PET-MAD-S 1.6 (machine-learned potential) gives BaSrHf2O6 (space group Fm-3m) a cell volume per atom of 14 Å^3/atom. MACE-MPA-0 (machine-learned potential) gives LaLuO3 (space group P3m1) ((0001) in-plane biaxial strain of +1.5%) a cell volume per atom of 15 Å^3/atom. DFT-PBEsol predicts that AlWN2 (space group P-3m1) has a cell volume per atom of 9 Å^3/atom. PET-MAD-S 1.6 (machine-learned potential) predicts that Cs5RbI6 (space group P2/m) has a cell volume per atom of 48 Å^3/atom. rev-vdW-DF2 predicts that InGa3Se3S (space group P3m1) has a cell volume per atom of 25 Å^3/atom. PBE+U predicts that V4Tl3O8 (space group Pmmn) has a cell volume per atom of 15 Å^3/atom. SevenNet-l3i5 (machine-learned potential) gives Bi2TiAlO6 (space group P4/mmm) a cell volume per atom of 12 Å^3/atom. In experiments on unstrained Sb2Se2Te (R3m), the volume is 28.79 Å³/atom (diffraction). PET-OMat-S+D3(BJ) (machine-learned potential) gives Sb2Se2Te (space group R-3m) (+3% biaxial strain in the (0001) plane) a cell volume per atom of 28 Å^3/atom. SevenNet-l3i5 (machine-learned potential) gives Sr2CaRu3O9 (space group P4/mmm) a cell volume per atom of 12 Å^3/atom. As measured, NaI (Fm-3m) has a volume of 33.90 Å³/atom (diffraction). DFT-PBE gives NaI (space group Fm-3m) a cell volume per atom of 35 Å^3/atom. rev-vdW-DF2 gives NbW3S2Se6 (space group P3m1) (+1.2% biaxial strain in the (0001) plane) a cell volume per atom of 21 Å^3/atom. rigid-ion Morse (force field) predicts that TiSnO4 (space group Pnc2) (-2.4% uniaxial deformation along [010]) has a cell volume per atom of 11 Å^3/atom.